DFT results

Crystal  Symmetry  Case  observed  Functional  Result
BaAg2TiS4  I222  -  -  r²SCAN  magnetization M 0.00 Bohr magnetons per atom
KZr30Ge6Si2N10Te4  Amm2  -  -  r²SCAN  E_f -1.29 eV per atom
Sc4Bi3Sb  Pm-3m  -  -  r2SCAN+rVV10  average volume per atom 26.4 Å^3/atom
Co9Ni2Si26  P-3m1  -  -  r²SCAN  magnetization M 0.00 Bohr magnetons per atom
Zr4VMoC2N2  Pmma  -  -  r²SCAN  average volume per atom 13.1 Å^3/atom
AgAlO2  Pna21  -  volume = 12.73 Å³/atom (diffraction)  r2SCAN+rVV10  average volume per atom 12.6 Å^3/atom
Ca2AuBi  P21/m  -  -  r²SCAN  B0 44 GPa
BaSrCdMoO6  P21  -  -  HSE  calculated direct band gap 3.90 eV
Fe5Ni7  C2/m  -  -  r²SCAN  average volume per atom 11.1 Å^3/atom
lithium orthovanadate (Li3VO4)  I-42m  -  -  GGA-PBEsol  magnetization M 0.00 Bohr magnetons per atom
CaGeO3 perovskite  Pnma  (011) surface  -  r²SCAN  γ_surf 1.23 J/m2
NaLi2SF  I4/mcm  -  -  r2SCAN+rVV10  B0 49 GPa